First-principles data

According to SevenNet-l3i5 (machine-learned potential), KBiO3 [#167] has a ΔEf of -1.09 eV atom⁻¹.

At the r²SCAN+D3(BJ) level, CuSiN2 [P-6m2] shows a near-Fermi-level density of states (DOS, window half-width ≈ 0.2 eV) of 0.237 states/eV per atom and a mean Fermi speed of 6.061 10⁵ m/s.

At the GGA-PBEsol level, Ta2MoCo9 [#160] (+0.8% biaxial strain in the (0001) plane) shows a near-Fermi-level density of states (DOS, window half-width ≈ 0.4 eV) of 0.998 states/eV per atom, a strain energy Es of 2.457 meV per atom and a mean in-plane stress σ∥ (positive = tensile) of 4.371 GPa.

Measurements on unstrained TaNO (P21/c) find a volume of 10.66 Å³/atom (diffraction). At the r²SCAN level, baddeleyite-type TaNO (-1.2% uniaxial strain along [001]) shows an average volume per atom of 10.7 Å3/atom.

According to GGA-PBE, HfTiC [R3m] (+1% biaxial strain in the (0001) plane) has a unit cell dimension a of 3.231 Å, a cell parameter along the c axis of 14.97 Å, a crystallographic density Dx of 8.773 g/cm3, a mean nearest-neighbour distance of 2.186 Å, a shortest bond length from Hf to its first coordination sphere of 2.279 Å and a maximum first-shell bond length around hafnium of 2.279 Å.

According to SevenNet-0 (machine-learned potential), Pd5AuSn2 [Amm2] has a K0 of 133 GPa.

At the GGA-PBEsol level, Li2Fe2PAs [P4mm] (spins ferromagnetic) shows a magnetization M of 0.00 μ_B/atom.

At the GGA-PBEsol level, Pb2ZrGeN4 [#8] (-2% biaxial strain in the (100) plane) shows a unit cell dimension a of 9.727 Å, a unit-cell parameter b of 5.810 Å, a cell parameter along the c axis of 5.300 Å, a crystallographic density Dx of 8.292 g/cm3, a mean nearest-neighbour distance of 2.001 Å and a shortest bond length from N to its first coordination sphere of 1.829 Å.

Experimentally, Ag (Fm-3m) has a shear modulus of 29 GPa (polycrystal, cast block, average over directions, torsion), a Young's modulus of 82.7 GPa (fcc), a Poisson's ratio of 0.38 (298 K), a longitudinal speed of sound of 3.646 km/s (298 K, quasi-isotropic) and a transverse speed of sound of 1.6 km/s (0.99 fine). At the PBE+D3(BJ) level, face-centered cubic Ag shows a mean Fermi speed of 14.27 10⁵ m/s, a GH of 37.49 GPa, a modulus of elasticity (Hill average) of 101.3 GPa, a νH of 0.352, a longitudinal wave speed cL in a polycrystal of 3.927 km s⁻¹ and a shear sound speed (polycrystalline) of 1.878 km s⁻¹.

According to PET-OMat-S+D3(BJ) (machine-learned potential), Cd4PTe2Br [#25] (+0.8% uniaxial strain along [100]) has a strain energy Es of 0.257 meV per atom and a tension-positive uniaxial stress of 0.320 GPa.

According to WC, MoMnNi2 [#123] (remark: not the ground state; doubtful: it includes the strain energy of another functional's geometry) has a ΔEf of 0.04 eV atom⁻¹.

According to GGA-PBE, Cd2SSe [P3m1] (-4.5% biaxial strain in the (0001) plane) has a softest optical mode frequency at q = 0 (negative if unstable) of 32.49 1/cm.

According to GGA-PBEsol, Pr2O3 [#164] (+1% uniaxial strain along [0001]) has a near-Fermi-level density of states (DOS, window half-width ≈ 0.2 eV) of 2.266 states/eV per atom, a spin polarisation of the electronic states near the Fermi level of 100 %, a largest local spin magnetic moment μ_spin of 1.858 μ_B, a strain energy Es of 0.470 meV per atom and a tension-positive uniaxial stress of 1.083 GPa.

At the PET-MAD-S 1.6 (machine-learned potential) level, ordered Si0.5Sn0.5 [#164] shows an average volume per atom of 27.0 Å3/atom.

According to SevenNet-l3i5 (machine-learned potential), Ga3AlAsSb3 [P3m1] has a ΔEf of -0.17 eV atom⁻¹.

According to MACE-MPA-0 (machine-learned potential), HfMoN2 [#187] (at 3 GPa) has an average volume per atom of 10.9 Å3/atom.

Measurements on unstrained GaSe (P-6m2) find a volume of 24.14 Å³/atom (diffraction). According to LDA, GaSe [#194] (+2% biaxial strain in the (11-20) plane) has an average volume per atom of 20.2 Å3/atom.

According to PET-OMAD-S (machine-learned potential), Ge3Si [P-6m2] (+2% uniaxial strain along [0001]) has an average volume per atom of 22.3 Å3/atom.

In the lab, unstrained GaSb (F-43m) shows a density of 5.6137 g/cm³ (single crystal, 298 K). According to GGA-PBEsol, zinc-blende GaSb [#216] (-0.8% uniaxial strain along [001]) has a crystallographic density Dx of 5.588 g/cm3, a mean nearest-neighbour distance of 2.644 Å, a shortest bond length from Ga to its first coordination sphere of 2.644 Å, a maximum first-shell bond length around gallium of 2.644 Å and an average transverse strain of 0.259 %.

According to GGA-PBEsol, SrTi2HfO6 [#44] has a crystallographic density Dx of 6.571 g/cm3, a mean nearest-neighbour distance of 2.023 Å, a unit cell dimension a of 5.665 Å, a unit-cell parameter b of 7.594 Å, a cell parameter along the c axis of 5.379 Å and an average nearest-neighbor distance at the 6-coordinate Ti site of 2.027 Å.

According to rVV10, WMoP2Br2 [#187] (at 1 GPa) has a near-Fermi-level density of states (DOS, window half-width ≈ 0.2 eV) of 0.978 states/eV per atom.

At the MACE-MPA-0 (machine-learned potential) level, a two-dimensional crystal of ZrSSe shows a mean 2D Young's modulus of 85.18 N/m.

At the r²SCAN+D3(BJ)-ATM level, YGa3O6 [#146] (-3% biaxial strain in the (0001) plane) shows a strain energy Es of 26.65 meV per atom and a mean in-plane stress σ∥ (positive = tensile) of -13.90 GPa.

At the GGA-PBE level, YScInN3 [#156] (+4.5% shear strain between [11-20] and [1-100]) shows a mean nearest-neighbour distance of 2.303 Å, a shortest bond length from Y to its first coordination sphere of 2.374 Å and a maximum first-shell bond length around yttrium of 2.407 Å.